Calculated properties

hexagonal SrCuSi (space group P-6m2); OFR2; average volume per atom: 22.2 Å3/atom
trigonal HgBeZnTe$_{3}$ (space group P3m1); r²SCAN; average volume per atom: 28.7 Å3/atom
TiPdNiAl (space group F-43m); AM05; average volume per atom: 13.6 Å3/atom
Rh5Al3 (space group Cmmm); HSE; average volume per atom: 13.4 Å3/atom
hexagonal LaAlGe (space group P6/mmm); GGA-PBEsol; average volume per atom: 23.7 Å3/atom [lab value: LaAlGe (I41md): volume 23.23 Å³/atom (diffraction)]
tetragonal MgSb$_{2}$ (space group I4$_{1}$22); rMS-RPBEl; average volume per atom: 31.5 Å3/atom
In3GaP3Sb (space group Pmm2); GGA-PBEsol; average volume per atom: 25.9 Å3/atom
cubic ordered Ge$_{2.5}$Si$_{0.5}$N$_{4}$ (space group F-43m), +1.5% equibiaxial strain in (111); r²SCAN; average volume per atom: 9.9 Å3/atom
trigonal CaCo$_{2}$O$_{6}$ (space group P-31m), uniaxially strained by +1.5% along [11-20]; HSE12s; average volume per atom: 11.5 Å3/atom
K4Na2AsP (space group P-6m2); HSE; average volume per atom: 31.6 Å3/atom
orthorhombic Ba$_{2}$Mg$_{2}$CuAg (space group Imma); HSE; average volume per atom: 32.2 Å3/atom
CaC2-type BaO$_{2}$; GGA-PBEsol; average volume per atom: 16.0 Å3/atom [lab value: volume 16.33 Å³/atom (diffraction)]
rhombohedral B$_{2}$AsSb (space group R3m); DFT-LDA; average volume per atom: 15.4 Å3/atom
NaSrP (space group F-43m); PBEsol+D3; average volume per atom: 27.9 Å3/atom
tetragonal YVIr$_{2}$Al (space group I-4m2); HSEsol; average volume per atom: 17.3 Å3/atom
trigonal Ba$_{2}$SrCaTa$_{2}$O$_{9}$ (space group P-3m1); r²SCAN+D3(BJ); average volume per atom: 14.3 Å3/atom
Sr6Bi3IBr2 (space group C2/m); GGA-PBEsol; average volume per atom: 37.4 Å3/atom
monoclinic ordered ZnSe$_{0.6}$S$_{0.2}$Te$_{0.2}$ (space group Cm), +2% equibiaxial strain in (001); Stillinger-Weber (force field); average volume per atom: 23.8 Å3/atom
tetragonal Zr$_{3}$NbZn$_{2}$ (space group P4/mmm); HSE; average volume per atom: 19.3 Å3/atom
tetragonal Sr$_{3}$Sc$_{2}$O$_{6}$ (space group I4/mmm), -1.2% equibiaxial strain in (001); vdW-DF3-opt1; average volume per atom: 14.6 Å3/atom
rhombohedral SnTl$_{2}$Se$_{2}$O$_{8}$ (space group R-3m); r²SCAN; average volume per atom: 16.3 Å3/atom
SnTi2CGe2 (space group I-4m2); DFT-LDA; average volume per atom: 20.0 Å3/atom
monoclinic Pb$_{2}$S$_{3}$ (space group C2/m); rVV10; average volume per atom: 28.4 Å3/atom
rhombohedral KTlI$_{2}$ (space group R3m), uniaxially strained by +4.5% along [11-20]; r²SCAN+SOC; average volume per atom: 44.9 Å3/atom